compound; symmetry; case; theory; remark; result; experimental value
TiSe; Pnma, orthorhombic; -; DFT-PBE; -; volume 17.7 Å³/atom; volume 17.56 Å³/atom (diffraction)
B2 RuTi; Pm-3m, cubic; -; DFT-PBE; -; volume 14.6 Å³/atom; volume 14.47 Å³/atom (diffraction)
cubic SnTe; -; -; PET-MAD-S 1.6 (machine-learned potential); -; bulk modulus 38 GPa; bulk modulus 43.3 GPa (cubic, single crystal, 250 K, from single-crystal elastic constants)
CrNbSe2O10; P4; on the lattice of CrNbS2O10; DFT-PBE; -; "density of states within about 0.4 eV of the Fermi level 0.202 states/eV per atom; spin polarisation near the Fermi level 23.47 %; largest spin moment on one atom 1.961 μB"; -
Co2PdNi; R-3m, rhombohedral; biaxial ε_∥ = -1%, (0001) plane; DFT-PBEsol; -; volume 11.5 Å³/atom; -
Mn3AlSi; Pm-3m, cubic; under 10 GPa; DFT (LDA); -; net moment 0.72 μB/atom; -
LaRu3Si2; P6/mmm, hexagonal; uniaxially strained by -1.5% along [0001]; MACE-MPA-0 (machine-learned potential); without LO-TO splitting; top optical phonon 384 cm-1; -
hexagonal Ge2Sb2Te5; P-3m1, trigonal; -; HSE06@PBE; -; calculated smallest direct gap 0.485 eV; optical gap 0.5 eV (hexagonal)
InGaAlP3; P3m1, trigonal; +1.2% [1-100]/[0001] shear strain; HSE06@PBE; -; calculated band gap 1.74 eV; -
Ga2Al3Sb5; I-4m2, tetragonal; under 6 GPa; PET-MAD-S 1.6 (machine-learned potential); -; volume 26.6 Å³/atom; -
MgGeN2; P3m1; -; DFT-PBEsol; -; volume 12.0 Å³/atom; -
YLaAl2O6; P-3m1, trigonal; cell parameters taken from YLuAl2O6; DFT-PBE; -; bulk modulus 221 GPa; -
TiPd2Zn; P4/mmm, tetragonal; biaxial ε_∥ = +1%, (001) plane; DFT-PBEsol; -; "density of states within about 0.2 eV of the Fermi level 0.856 states/eV per atom; mean Fermi velocity 2.921 10⁵ m/s; energy relative to the unstrained cell 1.666 meV/atom; mean in-plane stress, positive in tension 2.509 GPa"; -
Mg2STe; R3m, rhombohedral; -; MACE-MPA-0 (machine-learned potential); -; volume 28.7 Å³/atom; -
Ag6TeSe5; P3m1; -; DFT-PBE; -; calculated band gap 0.00 eV; -
1T-PtS2; P-3m1, trigonal; -; r²SCAN+rVV10; -; "shear modulus (Hill average) 35.15 GPa; Young's modulus (Hill average) 85.45 GPa; elastic constant C11 211.7 GPa; elastic constant C12 64.28 GPa; elastic constant C13 27.24 GPa"; -